| formula | system | theory | result | expt. |
|---|---|---|---|---|
| tetragonal perovskite O3PbTi | biaxially strained by -1.2% in the (100) plane | PBE | unit-cell parameter c 4.703 Å; ρ 7.272 g cm⁻³; mean NN distance 1.992 Å; shortest Ti–X distance (X in the first shell) 1.750 Å; distance from Ti to its farthest first-shell neighbor 1.750 Å; strain along the (100) plane normal 0.900 % | unstrained O3PbTi (macedonite, tetragonal perovskite, P4mm): density = 7.82 g/cm³; unstrained O3PbTi (tetragonal perovskite, P4mm): a = 3.896, c = 4.144 Å (298 K) |
| layered perovskite O4Sr2V | biaxially strained by -1.5% in the (110) plane | PBEsol | mean atomic volume 12.6 Å3/atom | unstrained O4Sr2V (I4/mmm): volume = 13.22 Å³/atom (diffraction) |